Computed values

1. defect chalcopyrite mercury gallium telluride: DFT (PBEsol) volume per atom 31.3 Å³ per atom
2. CdZnSn2Sb4 in No. 82: MACE-MPA-0 (machine-learned potential) volume per atom 34.1 Å³ per atom
3. TiGeSi in No. 43: DFT (PBE) volume per atom 15.1 Å³ per atom
4. Zn2GaAl3O8 in No. 8: MACE-MPA-0+D3(BJ) (machine-learned potential) volume per atom 10.2 Å³ per atom
5. Pt2Ir2SiGe3 in No. 6: DFT (PBE) volume per atom 16.0 Å³ per atom
6. PbCO4 in No. 125: MACE-MPA-0 (machine-learned potential) volume per atom 12.4 Å³ per atom
7. calcium hydride in No. 225, at 3 GPa: AM05 volume per atom 12.3 Å³ per atom [expt.: CaH2 (Pnma) at ambient pressure: volume = 12.25 Å³/atom (150 K, diffraction)]
8. HfZrN2F2 in No. 115: DFT (PBE) volume per atom 11.6 Å³ per atom
9. CuPt-ordered In0.5Ga0.5Sb: DFT (PBE) volume per atom 33.8 Å³ per atom
10. KBiO2 in No. 166: BLYP volume per atom 18.6 Å³ per atom [expt.: KBiO2 (C2/c): volume = 18.92 Å³/atom (diffraction)]
11. La4Bi2O3 in No. 187: DFT (PBE) volume per atom 26.0 Å³ per atom
12. zirconium disilicide in No. 63: PET-OMAD-S (machine-learned potential) volume per atom 16.3 Å³ per atom [expt.: volume = 16.79 Å³/atom (diffraction)]
13. Sr2BiNbO6 in Pmm2, at 4 GPa: SevenNet-0 (machine-learned potential) volume per atom 16.4 Å³ per atom
14. Bi3SbSe3Te3 in No. 8, +2% equibiaxial strain in (001): DFT (r2SCAN) volume per atom 33.7 Å³ per atom
15. bridgmanite (magnesium metasilicate) in No. 62, -0.75% [100] uniaxial strain: DFT (LDA) volume per atom 8.0 Å³ per atom [expt.: unstrained MgSiO3 (Pnma): volume = 8.13 Å³/atom (diffraction)]
16. mercury(I) tellurite in No. 28, at 0.5 GPa: r2SCAN+D3(BJ) volume per atom 19.2 Å³ per atom [expt.: Hg2TeO3 (Pma2) at ambient pressure: volume = 19.69 Å³/atom (diffraction)]
17. ScSbS3 in No. 8, at 1 GPa: PBE+D3(BJ) volume per atom 20.1 Å³ per atom
18. Pb3HfTi2O9 in Cmmm, at 3 GPa: DFT (r2SCAN) volume per atom 12.7 Å³ per atom
19. GaTaSe4 in No. 10, +1.5% [001] uniaxial strain: PBE+D3(BJ) volume per atom 22.6 Å³ per atom
20. Hf3P2Se2S in No. 38, at 3 GPa: PET-OMat-S (machine-learned potential) volume per atom 19.9 Å³ per atom
21. barium indium tantalate in No. 123: DFT (PBEsol) volume per atom 14.2 Å³ per atom
22. ordered Sn0.125Si0.375Ge0.5 in No. 8, +1.6% equibiaxial strain in (001): DFT (LDA) volume per atom 22.6 Å³ per atom
23. Ba2ZrPbO6 in P4/mmm, +1% biaxial strain in the (110) plane: vdW-DF-C09 volume per atom 15.6 Å³ per atom
24. ordered Si0.5Ge0.5 in No. 38: DFT (PBE) volume per atom 22.0 Å³ per atom
25. TlGaAs2 in P4/mmm: DFT (PBE) volume per atom 23.9 Å³ per atom
26. t-hafnium dioxide: SCAN volume per atom 10.9 Å³ per atom [expt.: HfO2 (P21/c): volume = 11.53 Å³/atom (diffraction)]
27. MgSc2C2 in No. 187, +0.5% equibiaxial strain in (0001): DFT (PBE) volume per atom 15.9 Å³ per atom
28. Mg2SSe in P-4m2, +1% uniaxial strain along [110]: CHGNet 0.3.0 (machine-learned potential) volume per atom 25.1 Å³ per atom
29. B2 TiRu in Pm-3m: DFT (PBEsol) volume per atom 14.2 Å³ per atom [expt.: volume = 14.42 Å³/atom (diffraction)]
30. merenskyite (palladium ditelluride), at 2 GPa: DFT (r2SCAN) volume per atom 24.2 Å³ per atom [expt.: PdTe2 (P-3m1) at ambient pressure: volume = 23.90 Å³/atom (113 K, diffraction)]
31. HgZn2SeTe2 in No. 156, -1.2% equibiaxial strain in (0001): PET-OMat-S (machine-learned potential) volume per atom 29.4 Å³ per atom
32. C3Si5 in R3m: PET-OMAD-S (machine-learned potential) volume per atom 12.3 Å³ per atom